First-principles data

crystal  symmetry  case  functional  result  lab value
NaLiZnS2  P3m1  -  r2SCANh  ΔE_f -1.29 eV/atom  -
Sc7Os2Te2  Imm2  spin-restricted  DFT-r2SCAN  rigidity modulus 36 GPa; Young's modulus 94.5 GPa  -
SrCa2Bi2  P-3m1  -  DFT-PBE  magnetic moment 0.00 μB/atom  -
NO3I  P-1  -  r2SCAN+D4  V/N 18.5 Å³ per atom  -
Li5NS  P63/mmc  -  DFT-HSE06  theoretical bandgap energy 3.44 eV  -
Co2TiGe  Fm-3m  -  DFT-r2SCAN  magnetic moment 0.50 μB/atom  saturation moment per atom = 0.485 μB (L2_1)
Hf7Ti5Sb4As2  Immm  -  DFT-r2SCAN  V/N 19.4 Å³ per atom  -
LaLuO2F2  P2/c  -  DFT-PBEsol  density ρ 7.20 g/cm^3  -
KAu3S2  P-3m1  -  HSEsol  theoretical lowest direct bandgap 2.54 eV; theoretical band gap including spin-orbit coupling 1.83 eV; density ρ 7.20 g/cm^3; energy above the lowest-energy combination of other phases 1 meV per atom  -
La2ZnSi3  P-6m2  -  DFT-r2SCAN  bulk elastic modulus 82 GPa  -
KBa2FeSe4  I-42m  -  DFT-r2SCAN  magnetic moment 0.00 μB/atom  -
LiSr2AlO4  I-4  -  DFT-HSE06  ΔE_f -2.67 eV/atom  -
KVMo2O8  P-3m1  -  r2SCAN+rVV10  ΔE_f -2.31 eV/atom  -
MnRhPt2  P4/mmm  -  r2SCAN+rVV10  magnetic moment 0.00 μB/atom  -
Bi2CuO2I3  C2221  -  r2SCAN+rVV10  density ρ 7.52 g/cm^3; energy above the lowest-energy combination of other phases 58 meV per atom; energy of cohesion 3.22 eV/atom  -
Hg2SnF6  R-3  -  DFT-HSE06  theoretical bandgap energy 4.18 eV  -
Li4VO4Cl  P21  -  DFT-HSE06  theoretical lowest direct bandgap 5.42 eV  -
NbS2ICl  Cm  -  r2SCAN+rVV10  ΔE_f -1.00 eV/atom  -
Ba2CdSb2  Cmc21  -  r2SCAN+rVV10  ΔE_f -1.07 eV/atom  -
NaTiO(BO3)  P-6c2  compare: mixture  DFT-PBEsol  V_0 (PBEsol) 11.51 Å³ per atom; formation energy calculated with the PBEsol functional -2.606 eV/atom  -
NdRu3Si2  P6/mmm  spin-restricted  DFT-PBE  V/N 16.6 Å³ per atom  -
NaBeAs  P63/mmc  -  DFT-HSE06  theoretical lowest direct bandgap 2.26 eV  -
Lu3O3(BO3)  C2/m  -  DFT-PBE  ΔE_f -3.18 eV/atom  -
Ba2Mn2Sb2O  P63/mmc  -  DFT-PBE  V/N 27.4 Å³ per atom  volume = 27.50 Å³/atom (diffraction)
K5Ag2Se2Cl3  R-3m  -  DFT-HSE06  theoretical bandgap energy 1.58 eV  -
Mg4SiN4  P-43m  -  DFT-r2SCAN  rigidity modulus 108 GPa; Young's modulus 261 GPa  -
LiNiFe2O4  I-4m2  -  DFT-r2SCAN  ΔE_f -1.56 eV/atom  -
CsPb2I5  I4/mcm  -  DFT-PBE  V/N 44.5 Å³ per atom  -
CsSrCl3  Cmcm  start: r²SCAN  GW (G0W0@r2SCAN)  theoretical bandgap energy 8.54 eV  -
SrGe(AsO4)2  C2/m  -  DFT-HSE06  theoretical lowest direct bandgap 5.16 eV; density ρ 4.55 g/cm^3; energy above the lowest-energy combination of other phases 24 meV per atom  -
YBr3  R-3  -  DFT-HSE06  theoretical lowest direct bandgap 5.22 eV  -
NaAlGeO4  Cmc21  -  DFT-r2SCAN  density ρ 4.75 g/cm^3; energy above the lowest-energy combination of other phases 155 meV per atom; energy of cohesion 5.13 eV/atom  -